1. CsRbNbVN4 (F-43m): BEEF-vdW computed band gap 1.01 eV
2. SrLa4Ag5, (110) film, about 8 Å thick, with Zn for the outermost Ag: DFT (PBEsol) mean nearest-neighbour distance 3.162 Å, thickness excluding van der Waals radii 5.575 Å, first-neighbor distance from a substitutional site to the film's host atoms 3.046 Å
3. MnFe3 (P63/mmc), (0001) facet, 3.9 Å thin film: MEAM (force field) E_surf 1.90 J/m^2
4. La2CoMnO6 (P21/c), (010) facet, 8.1 Å thin film: DFT (PBEsol) WF 4.59 eV
5. β-GaSe (P63/mmc), Ni substituting for Se, 1 in 16: rVV10 computed width of the largest electronic gap close to E_F 0.417 eV, computed energy of the lowest unoccupied state relative to the highest occupied state 0.417 eV; vs experimental value: undoped GaSe (P63/mmc): band gap 2.0 eV
6. MnFe2Co3 (Cmmm), (100) facet, 8.3 Å thin film: r2SCAN meta-GGA computed band gap 0.00 eV
7. CoAl2 (P4/mmm), lead replacing aluminum (Pb_Al), substitution level 1/16: DFT (PBEsol) ΔE_sub 1.96 eV
8. PtNi5Se8 (I-4m2): DFT (PBEsol) D(E) averaged from about 0.4 eV below to about 0.4 eV above E_F 0.572 states/eV per atom